Formula  Space group  System  Theory  Remark  Result  measured
rhombohedral CsGeCl₃  -  -  r2SCAN  -  ε_elec from r2SCAN 3.91  -
Σ3(111) grain boundary in iron decorated with niobium and tin  -  -  VASP (PBEsol)  -  grain-boundary segregation energy E_seg -1.13 eV per solute; excess volume per GB area ΔV/A 1.48 Å  -
NbMoO₅Cl  Pm, No. 6  -  r²SCAN+D4  -  formation energy from the elements -2.28 eV atom⁻¹  -
GaAs-based alloy (AlAs fraction: 25%, dopant: Cd, doping level: 10^18.55/cm³, growth temp.: 400 °C, anion share: 0.39)  -  -  Ours   (r²SCAN)  -  base-10 logarithm of the hole concentration per cm³ 18.27; dopant supersaturation 0.236 eV  -
WS₂:Ta (N_Ta = 10^20 cm⁻³, T_growth = 900 °C, anion share = 0.45)  -  -  VASP (PBEsol with hybrid band edges)  -  base-10 logarithm of the hole concentration per cm³ 18.79; base-10 logarithm of the equilibrium solubility in cm⁻³ 20.51; dopant supersaturation -0.415 eV  -
Sc₂Hf  C2/m, No. 12  -  r2SCAN  the magnetic order is undecided  max. atomic moment 0.22 μB; magnetization 0.10 T; Fermi-level spin polarization magnitude 27 %; min(E_non-FM) − EFM 0.6 meV per magnetic atom  -
CaAuSi  Imm2  (121) surface  r2SCAN  -  surface formation energy 0.87 J/m2  -
CsCl-type ThBi (110)  -  -  r2SCAN  -  surface formation energy 0.68 J/m2  -
triclinic LiTiO(PO₄)  -  -  r2SCAN  -  ρ_calc 3.18 g cm⁻³; energy above the lowest-energy combination of other phases 14 meV atom⁻¹; crystal binding energy relative to isolated atoms 5.81 eV atom⁻¹  -
Si, doped with 10^16.9 cm⁻³ Zn, grown at 1100 °C with 10^−2 bar of hydrogen, annealed at 675 °C  -  -  VASP (PBEsol with hybrid band edges)  in holes, at the solubility limit  log10 doping limit (cm⁻³) 16.57  -
BaSc₅Ru₄  P4/nmm, No. 129  -  r2SCAN  -  magnetization M 0.00 μB/atom  -
MoS₂:Nb (N_Nb = 10^19 cm⁻³, T_growth = 700 °C, anion share = 0)  -  -  Ours   (r²SCAN)  -  base-10 logarithm of the hole concentration per cm³ 18.46; acceptor binding energy 0.0980 eV; dopant supersaturation -0.338 eV  -
RbNaS  P4/nmm, No. 129  -  r²SCAN+rVV10  -  magnetization M 0.00 μB/atom  -
hexagonal YAlO₃  P6₃/mmc, No. 194  -  TASK  -  excess of the minimum direct energy gap over Eg (DFT, TASK functional) 0.32 eV  -
CsNi2Si2  I4/mmm  (001) surface, no spin  PBE  -  surface formation energy 0.24 J/m2  -
Hg₂SO₄  P2/c, No. 13  -  HSE06+D3  -  formation energy from the elements -1.02 eV atom⁻¹  formation enthalpy -741.99 kJ/mol, or -1.0986 eV/atom (298 K)
Si17P10S3  Pm  -  r2SCAN  -  atomic volume 22.6 Å³/atom  -
Li₂SO₄  I4̄2d, No. 122  -  LDA  -  ρ_calc 2.61 g cm⁻³  Li2SO4 (α): density 2.21 g/cm³ (given as specific gravity)
CuAlTe2  P-4m2  -  r²SCAN+rVV10  -  magnetization M 0.00 μB/atom  -
La3Cu4Ge4  Immm  -  PBEsol  -  computed energy band gap 0.00 eV  -
NaCuO₂  Cmcm, No. 63  -  BEEF-vdW  -  ρ_calc 3.51 g cm⁻³  -
silicon (111) surface strained by +1% with fluorine on two-thirds of its sites and hydrogen on the rest  -  -  Ours   (r²SCAN)  -  IE 6.01 eV; E_vac − E_CBM 5.32 eV  -
7e15 cm⁻³ doped 4H-B₄AsP₃ of thickness 20 µm  -  -  VASP (PBE)  an upper limit  log10 tunnel current at BV -20 A/cm²  -
SnSe:Na (N_Na = 10^18.56 cm⁻³, T_growth = 300 °C, anion share = 1)  -  -  VASP (PBEsol with hybrid band edges)  in holes, at the solubility limit  log10 doping limit (cm⁻³) 19.42  -
GaP at strain ε = +0.5% (Mg content 1×10¹³ cm⁻³)  -  -  effective-mass theory with HSE06 parameters and dopant level, in ionisation statistics  -  temperature at which carriers freeze out 50.8 K  -
CdPbAs₄P₁₀  Pnma, No. 62  -  r2SCAN  -  formation energy from the elements -0.06 eV atom⁻¹  -
SiC: 4H-SiC with 2 Cl and 1 H added, in charge state +2, structure 2cd010  -  -  Ours   (PBEsol)  -  energy difference ΔE with respect to the starting configuration -2.17 eV  -
CuZn2Te3  Cmc21  -  PBE  -  formation energy from the elements -0.29 eV atom⁻¹  -
NbSiSb (001)  P4/nmm, No. 129  -  r²SCAN+rVV10  -  electron work function 4.94 eV  -
MgAlBO4  Pnma  -  r2SCAN  -  atomic volume 8.6 Å³/atom  volume 8.66 Å³/atom (diffraction)
KVTeO₆  P3, No. 143  neutral Va(O) center  r2SCAN  -  change in total supercell magnetisation on introducing a vacancy 0.00 μB  -
GaN, doped with 10^17 cm⁻³ Mg, grown at 900 °C with anion share 1  -  -  VASP (PBEsol with hybrid band edges)  -  acceptor binding energy 0.529 eV  -